First-principles data

TiOsP [P-62m]; GGA-PBE (remark: doubtful: the average over energy may be far from the value at the Fermi level itself, and can even change the other way); average DOS within approximately ±0.2 eV of the Fermi level: 0.710 states/eV per atom
LaAgSb2 [P4/nmm]; LDA (remark: doubtful); average DOS within approximately ±0.2 eV of the Fermi level: 0.242 states/eV per atom
SnGe7 [P-43m]; PBE+D2 (remark: doubtful); average DOS within approximately ±0.2 eV of the Fermi level: 0.032 states/eV per atom
Mg2Ni2Sn [P4/mbm]; r²SCAN; average DOS within approximately ±0.2 eV of the Fermi level: 0.579 states/eV per atom
Sr2MnO4 [I4/mmm], at 6 GPa; GGA-PBE (remark: doubtful); average DOS within approximately ±0.2 eV of the Fermi level: 0.066 states/eV per atom; DOS spin polarization near EF: 99.70 %
TiSnSe4, isolated sheet, biaxial strain ε∥ = +4.8%; GGA-PBE (remark: doubtful); average DOS within approximately ±0.2 eV of the Fermi level: 0.338 states/eV per atom
MgLa6Al [P4/mmm]; GGA-PBE; average DOS within approximately ±0.2 eV of the Fermi level: 1.246 states/eV per atom
HfZrCN [P3m1], -1.2% [1-100] uniaxial strain; optB88-vdW; average DOS within approximately ±0.2 eV of the Fermi level: 0.307 states/eV per atom; average vF: 5.216 10⁵ m/s; energy difference ΔE with respect to the unstrained lattice: 2.368 meV atom⁻¹; uniaxial stress (+ tensile, − compressive): -5.053 GPa
RuCoNiSi6 [P3m1]; LDA; average DOS within approximately ±0.2 eV of the Fermi level: 0.385 states/eV per atom
hexagonal close-packed titanium; GGA-PBEsol; average DOS within approximately ±0.2 eV of the Fermi level: 1.099 states/eV per atom; direction-averaged Drude plasma frequency: 3.802 eV; in-plane Drude plasma frequency: 3.778 eV; Drude ħω_p (c-axis component): 3.850 eV; ρ × λ (directional average): 11.75 10⁻¹⁶ Ω m²; product of resistivity and electron mean free path in the ab plane: 12.68 10⁻¹⁶ Ω m²; vs experiment: plasma energy = 2.52 eV (Drude fit by eye to infrared optical constants)
CoPd3 [P4/mmm], in the CoNi3 lattice; GGA-PBEsol; average DOS within approximately ±0.2 eV of the Fermi level: 1.279 states/eV per atom; average vF: 2.902 10⁵ m/s; DOS spin polarization near EF: -14.66 %
PbSiGe2 [P-4m2], on the lattice of SnSiGe2; LDA; average DOS within approximately ±0.2 eV of the Fermi level: 0.070 states/eV per atom
aluminium antimonide (AlSb) [R-3m]; SCAN; average DOS within approximately ±0.2 eV of the Fermi level: 0.502 states/eV per atom; average vF: 14.13 10⁵ m/s
RbFePBr [Cc], [001] axis strained by +3%, remaining dimensions unchanged; GGA-PBE (remark: doubtful); average DOS within approximately ±0.2 eV of the Fermi level: 0.716 states/eV per atom; energy difference ΔE with respect to the unstrained lattice: 5.979 meV atom⁻¹; uniaxial stress (+ tensile, − compressive): 2.098 GPa
Hf2VC3 [I4/mmm]; GGA-PBEsol; average DOS within approximately ±0.2 eV of the Fermi level: 0.373 states/eV per atom
Mn6InGeC2 [P4/mmm]; GGA-PBE; average DOS within approximately ±0.2 eV of the Fermi level: 0.764 states/eV per atom; DOS spin polarization near EF: -43.57 %; largest single-site spin moment (m_max): 2.211 Bohr magnetons
B19 WIr; GGA-PBEsol; average DOS within approximately ±0.2 eV of the Fermi level: 0.603 states/eV per atom; direction-averaged Drude plasma frequency: 6.681 eV; ρ × λ (directional average): 7.333 10⁻¹⁶ Ω m²
CdSiSe2 [P-6m2], -2% [0001] uniaxial strain; LDA; average DOS within approximately ±0.2 eV of the Fermi level: 0.297 states/eV per atom; energy difference ΔE with respect to the unstrained lattice: 2.071 meV atom⁻¹; uniaxial stress (+ tensile, − compressive): -1.122 GPa
ZrTi3Te4P2, isolated sheet; PW91; average DOS within approximately ±0.2 eV of the Fermi level: 0.431 states/eV per atom
Hf2Nb2CN3 [Pm], (001) in-plane biaxial strain of -0.75%; r²SCAN; average DOS within approximately ±0.2 eV of the Fermi level: 0.251 states/eV per atom; energy difference ΔE with respect to the unstrained lattice: 2.371 meV atom⁻¹; mean biaxial stress (tension positive): -4.246 GPa
tantalum(IV) selenide (TaSe2), isolated sheet, biaxial strain ε∥ = +2.4%; r²SCAN; average DOS within approximately ±0.2 eV of the Fermi level: 0.814 states/eV per atom; energy difference ΔE with respect to the unstrained lattice: 15.81 meV atom⁻¹; average in-plane stress σ2D (+ tensile, − compressive): 3.141 N/m
FeCoB [Ima2], +3% equibiaxial strain in (001), other strain components zero; GGA-PBEsol; average DOS within approximately ±0.2 eV of the Fermi level: 0.712 states/eV per atom; DOS spin polarization near EF: -24.82 %; largest single-site spin moment (m_max): 2.095 Bohr magnetons; energy difference ΔE with respect to the unstrained lattice: 27.71 meV atom⁻¹; mean biaxial stress (tension positive): 16.30 GPa
half-Heusler MnPtSn, at 3 GPa; GGA-PBE; average DOS within approximately ±0.2 eV of the Fermi level: 0.626 states/eV per atom; average vF: 5.141 10⁵ m/s; DOS spin polarization near EF: -23.10 %; largest single-site spin moment (m_max): 3.666 Bohr magnetons; vs experiment: MnPtSn (cubic half-Heusler, F-43m) at ambient pressure: ordered moment = 3.52 μB (for Mn, 2 K, powder neutron diffraction)
Sn3Si5 [P3m1]; r²SCAN+rVV10; average DOS within approximately ±0.2 eV of the Fermi level: 0.051 states/eV per atom
SnGe [F-43m]; RPBE+SOC (remark: doubtful); average DOS within approximately ±0.2 eV of the Fermi level: 0.032 states/eV per atom
HfSnP2Br2 [Pm]; r²SCAN+rVV10; average DOS within approximately ±0.2 eV of the Fermi level: 0.263 states/eV per atom
CsCl-type cobalt monoaluminide; GGA-PBE (remark: doubtful); average DOS within approximately ±0.2 eV of the Fermi level: 0.447 states/eV per atom; C11: 280.4 GPa; Poisson's ratio (Hill): 0.246; aggregate compressional wave velocity VP: 7.279 km/s
Sn2SeTe3 [P3m1]; LDA; average DOS within approximately ±0.2 eV of the Fermi level: 0.525 states/eV per atom
BP [P-6m2]; PW91; average DOS within approximately ±0.2 eV of the Fermi level: 0.312 states/eV per atom; average vF: 14.16 10⁵ m/s
La2Au4AgIn [R-3m]; optB86b-vdW; average DOS within approximately ±0.2 eV of the Fermi level: 0.522 states/eV per atom
wolfram (W) [Im-3m]; GGA-PBEsol; average DOS within approximately ±0.2 eV of the Fermi level: 0.454 states/eV per atom; average vF: 8.376 10⁵ m/s; isotropic shear modulus μ (Hill approximation): 157.1 GPa; aggregate Young's modulus Y (VRH): 407.7 GPa; C11: 568.1 GPa; C12: 219.1 GPa; vs experiment: shear modulus = 150 GPa (approximate), Young's modulus = 410 GPa (wire), C11 = 501 GPa (bcc), C12 = 198 GPa (cubic, single crystal, 293 K)
RuCo2Ni3Si3 [Amm2], in the RuPd2Ni3Si3 lattice; RPBE; average DOS within approximately ±0.2 eV of the Fermi level: 0.820 states/eV per atom; DOS spin polarization near EF: -31.70 %; largest single-site spin moment (m_max): 0.866 Bohr magnetons